| compound | space group | system | method | remark | volume [Å^3/atom] | experimental value |
|---|---|---|---|---|---|---|
| triclinic AgMnInS₃ | P1 | under biaxial strain of -1% in the (001) plane | PBEsol | - | 22.2 | - |
| hexagonal YAgO₂ | P6₃/mmc | - | r2SCAN | - | 16.5 | - |
| 3R-CuInO₂ | - | - | HSE06 | - | 13.7 | volume 13.60 Å³/atom (diffraction) |
| tetragonal Fr₂K₂OI₂ | I4/mmm | - | r2SCAN+D3(BJ)-ATM | - | 40.9 | - |
| orthorhombic MgZnSn₂O₆ | Imm2 | - | MACE-MPA-0 (machine-learned potential) | - | 17.4 | - |
| alpha-NbPd₃ | - | under biaxial strain of -0.5% in the (110) plane | PET-OMat-S (machine-learned potential) | - | 15.6 | unstrained NbPd3 (I4/mmm): volume 15.01 Å³/atom (diffraction) |
| tetragonal ZrAlGa₂ | P4/mmm | - | BEEF-vdW | - | 17.5 | - |
| BeZn2Se2Te | P3m1 | - | PBEsol | - | 22.3 | - |
| trigonal ZrTi₄MoN₆ | P3m1 | - | PET-OMAD-S (machine-learned potential) | - | 9.8 | - |
| hexagonal TaGeSe₂ | P6̄m2 | - | PBEsol | - | 21.4 | - |
| triclinic GaAsS₃Se | P1 | - | LDA | - | 22.5 | - |
| monoclinic Cu₃Y₂AlO₆ | C2/m | - | HSE06 | - | 13.4 | - |
| BaMg2AsSb | P3m1 | - | PBEsol | - | 29.1 | - |
| rhombohedral KRhSe₂ | R3m | under biaxial strain of -1.5% in the (0001) plane | rev-vdW-DF2 | - | 23.0 | - |
| monoclinic Cu₂Ga₂Se₃S | C2 | external pressure of 3 GPa | r2SCAN+rVV10 | - | 20.0 | - |
| tetragonal Zr₂In | I4/mmm | - | r2SCAN | - | 22.7 | - |
| cubic YSc₃P₄ | Pm3̄m | - | PBEsol | - | 19.1 | - |
| monoclinic Sn₂SSe₃ | C2 | - | LDA | doubtful: it relaxed to a cell whose proportions differ from the given one's by over 8% | 27.8 | - |
| LiKSO4 | I-4 | - | r2SCAN | - | 15.8 | LiKSO4 (P63): volume 14.12 Å³/atom (diffraction) |
| orthorhombic Sr₂Zn₄GaSnGe₂ | Amm2 | - | r2SCAN | - | 21.2 | - |
| CaGa2SiN4 | I-42m | at 12 GPa | PBEsol | - | 10.7 | - |
| tetragonal CoPtNi₂GeSi | P4mm | - | HSE06 | - | 12.2 | - |
| CsRbK2Cd4As4 | C2/m | - | PBEsol | - | 31.0 | - |
| Zr2Pt2Se7Te | P3m1 | - | r2SCAN+D3(BJ) | - | 24.0 | - |
| monoclinic NaAuSnSe₂ | P2/c | - | PBEsol | - | 26.3 | - |
| monoclinic AgInZrSe₃ | P2₁/m | - | SCAN+rVV10 | - | 25.0 | - |
| MgZnO2 | R-3m | +1.6% uniaxial strain along [0001] | r2SCAN | - | 9.6 | - |
| tetragonal Rh₂ZnGe | P4/mmm | - | AM05 | - | 13.4 | - |
| trigonal Mg₂Hg₂Se₃Te | P3m1 | - | vdW-DF3-opt1 | - | 29.4 | - |
| rhombohedral RbCrF₆ | R3̄ | - | HSE06 | - | 16.4 | - |
| monoclinic TaPd₅ | P2/m | - | r2SCAN+SOC | - | 15.2 | - |
| Si2CN4 | Aea2 | +2.4% uniaxial strain along [100] | r2SCAN | - | 13.4 | - |